DFT results

Co2 Ni1 Sn3 (space group Cmmm, orthorhombic) / r2SCAN / formation energy: -0.03 eV per atom
beryllium orthophosphate (Be3(PO4)2) (space group R3, rhombohedral) / DD-r2SCANH / computed band gap: 10.51 eV
Ni2 Ta1 Te2 (space group Pnma, orthorhombic) / r2SCAN+rVV10 / volume: 19.8 Å³ per atom [expt.: volume = 19.68 Å³/atom (diffraction)]
Cu1 Ni4 O5 (space group C2/m, monoclinic) / r2SCAN+U / density: 6.82 g/cm³ / energy above competing phases: 39 meV/atom
Cl3 Rb1 Sr1(001) (space group Pnma, orthorhombic) / r2SCAN / surface energy: 0.29 J/m²
C1 Lu2 Te1 (space group R-3m, rhombohedral) / r2SCAN / formation energy: -1.03 eV per atom
Cs1 Ga1 O8 Se2(0001) (space group R-3, rhombohedral) / band alignment in G0W0 (on r2SCAN's bands) / ionisation energy by G0W0 at the most stable face: 7.87 eV / electron affinity by G0W0 at the most stable face: 1.19 eV
hafnium dioxide (HfO2) (space group R-3, rhombohedral) / r2SCAN / computed least direct gap: 4.99 eV [expt.: HfO2 (phase not stated): smallest direct gap = 5.9 eV]
Al17 Li1 Te32 Zn6 (space group P2, monoclinic) / HSE06 / computed band gap with spin-orbit coupling: 2.03 eV / density: 4.70 g/cm³ / energy above competing phases: 4 meV/atom
In3 N4 Zr6 (space group P63/mmc, hexagonal) / r2SCAN / volume: 16.3 Å³ per atom
Cs3TeSe (space group P-6) / r2SCAN+rVV10 / formation energy: -1.24 eV per atom
Ba1 P1 Sb2 (space group C2/m, monoclinic) / r2SCAN+rVV10 / shear modulus: 20 GPa / Young's modulus: 50 GPa